{"formula": "Hf2SnC MAX phase", "xc": "r²SCAN+rVV10", "elastic constant C33 [GPa]": 270, "elastic constant C44 [GPa]": 108, "elastic constant C66 [GPa]": 98.9}
{"formula": "rocksalt LiF", "xc": "r²SCAN+rVV10", "elastic constant C33 [GPa]": 147, "elastic constant C44 [GPa]": 68.2, "elastic constant C66 [GPa]": 68.2, "expt.": "C44 63.5 GPa (cubic, single crystal, 298 K)"}
{"formula": "Ti2AlC MAX phase", "sg": "#194", "xc": "rev-vdW-DF2", "elastic constant C33 [GPa]": 277, "elastic constant C44 [GPa]": 112, "elastic constant C66 [GPa]": 122}
{"formula": "body-centered cubic Mo", "xc": "rev-vdW-DF2", "elastic constant C33 [GPa]": 477, "elastic constant C44 [GPa]": 104, "elastic constant C66 [GPa]": 104, "expt.": "C44 108.9 GPa (298 K, ultrasonic pulse superposition)"}
{"formula": "beta-FeB", "xc": "revPBE+D3", "elastic constant C33 [GPa]": 559, "elastic constant C44 [GPa]": 227, "elastic constant C66 [GPa]": 227}
{"formula": "beta-NiAl", "xc": "AM05", "elastic constant C33 [GPa]": 230, "elastic constant C44 [GPa]": 130, "elastic constant C66 [GPa]": 130, "expt.": "C44 112 GPa (B2, single crystal, 298 K)"}
{"formula": "NaLiHSiB3O8", "sg": "P21/c", "xc": "optB86b-vdW", "elastic constant C33 [GPa]": 128, "elastic constant C44 [GPa]": 34.4, "elastic constant C66 [GPa]": 29.9}
{"formula": "BaSO4", "sg": "#62", "xc": "vdW-DF-cx", "elastic constant C33 [GPa]": 110, "elastic constant C44 [GPa]": 6.4, "elastic constant C66 [GPa]": 25.5}